First-principles data

Compound & Space group & System & Theory & Remark & Result & experiment \\
\hline
Y2Rh3B2 & Cmcm & no spin & r²SCAN & - & theoretical band-gap energy 0.00 eV & - \\
trigonal BeBC & P-3m1 & - & PBE & - & calculated density 2.67 g/cm^3; energy relative to the most stable decomposition products 304 meV per atom; atomization energy per atom 5.80 eV atom⁻¹; density of states at the Fermi level 0.02 per eV per atom & - \\
orthorhombic CrNbO4 & Imma & - & r2SCAN+U & - & magnetic moment per atom 0.00 μB per atom & - \\
SrMnO2 & Cmc21 & - & r2SCAN+U & - & volume per atom 14.4 A^3/atom & - \\
cubic ReBe22 & Fd-3m & - & r²SCAN & - & volume per atom 8.2 A^3/atom & - \\
LiMgPS4 & I-4 & - & PBE & - & calculated density 1.94 g/cm^3; energy relative to the most stable decomposition products 17 meV per atom; atomization energy per atom 3.54 eV atom⁻¹ & - \\
orthorhombic ZnSnN2 & Pna21 & - & HSE06 & - & theoretical band-gap energy 1.34 eV & - \\
RbVMoF6 & P-3m1 & - & a learned potential, which relaxed it where DFT didn't & - & relaxed volume (MLIP only) 16.97 A^3/atom; formation energy after relaxation with a machine-learned potential only -2.662 eV atom⁻¹; energy above the convex hull after relaxation with a machine-learned potential alone 173 meV per atom & - \\
cubic RhTe3 & Im-3 & - & r2SCAN+rVV10 & - & calculated density 7.36 g/cm^3; atomization energy per atom 3.51 eV atom⁻¹; density of states at the Fermi level 0.519 per eV per atom & - \\
tetragonal Ir2VGa & I4/mmm & - & r²SCAN & the magnetic order is undecided & magnetic moment per atom 0.07 μB per atom & - \\
orthorhombic As2O3 & Pnn2 & - & r2SCAN+D4 & - & formation energy -1.12 eV atom⁻¹ & As2O3 (monoclinic, P21/c): formation enthalpy = -664 kJ/mol (298.15 K) \\
rhombohedral CsAlTi2O6 & R3m & - & r²SCAN & - & magnetic moment per atom 0.00 μB per atom & - \\
tetragonal TlBiFeO3Cl & P4/nmm & - & r2SCAN+U+rVV10 & - & volume per atom 16.9 A^3/atom & - \\
triclinic K3ReO2(CN)4 & P-1 & - & r²SCAN & - & volume per atom 19.1 A^3/atom & volume = 19.01 Å³/atom (diffraction) \\
hexagonal PbCuF3 & P63 & - & HSE06 & - & theoretical Eg (direct) 2.72 eV & - \\
cubic La3Zn & Pm-3m & - & r²SCAN & - & volume per atom 30.3 A^3/atom & - \\
HgRh2SnSe4 & P2/m & - & r²SCAN & - & magnetic moment per atom 0.00 μB per atom & - \\
rhombohedral ordered Ga0.5Al1.5O3 & R3 & - & AFQMC on the volume (against r2SCAN) & - & relative change in cell volume on going from DFT to auxiliary-field QMC 0.8 % & - \\
monoclinic TlBeF3 & Cm & spin-restricted & r2SCAN+rVV10 & - & volume per atom 16.5 A^3/atom & - \\
LuScO3 & Cmcm & - & HSE06 & - & formation energy -3.62 eV atom⁻¹ & - \\
orthorhombic La2CoO4 & - & - & r2SCAN+U+rVV10 & - & magnetic moment per atom 0.00 μB per atom & - \\
cubic CsPbF3 & Pm-3m & - & HSE06 & - & magnetic moment per atom 0.00 μB per atom & - \\
NiGeSe & Pca21 & - & PBE & - & formation energy -0.30 eV atom⁻¹ & - \\
monoclinic V2PO4N & Cc & - & r2SCAN+rVV10 & - & energy relative to the most stable decomposition products 61 meV per atom & - \\
monoclinic RbLiBe2H6 & C2 & - & r²SCAN & - & magnetic moment per atom 0.00 μB per atom & - \\
SrTaO2N & P212121 & - & DD-r2SCANH with spin-orbit coupling & - & theoretical band-gap energy 2.36 eV & SrTaO2N (alloy, I4/mcm): band gap = 2.16 eV (diffuse reflectance) \\
triclinic Fe2OCl4 & P-1 & - & r2SCANh & - & magnetic moment per atom 0.00 μB per atom & - \\
triclinic Mn2VO5 & P-1 & - & r2SCAN+U & - & volume per atom 10.7 A^3/atom & - \\
TlOH & R-3m & - & rev-vdW-DF2 & - & theoretical ΔE (lowest direct gap − fundamental gap, free-standing 1L) 0.85 eV; depth of the highest occupied state below the vacuum level in an isolated layer 4.84 eV; vacuum potential step across an isolated monolayer 0.75 eV; theoretical bulk-to-monolayer band-gap widening 2.29 eV; net sheet magnetisation of a free-standing layer 0 μB per nm² & - \\
rhombohedral NaYTe2 & R-3m & - & PBE & - & calculated density 4.74 g/cm^3; atomization energy per atom 3.87 eV atom⁻¹ & - \\
monoclinic MnAs2Se4 & C2/m & - & a learned potential, on a structure that the potential relaxed and DFT didn't & - & mean atomic volume of the structure optimised with a machine-learned potential and not with DFT 23.87 A^3/atom; E_f (MLIP energy and geometry, not DFT-relaxed) -0.298 eV atom⁻¹; ML-potential decomposition energy (negative if stable, structure relaxed by the potential and not by DFT) 75 meV per atom & - \\
rhombohedral LiBe2CrO4 & R3m & - & r2SCAN+U & - & formation energy -2.68 eV atom⁻¹ & - \\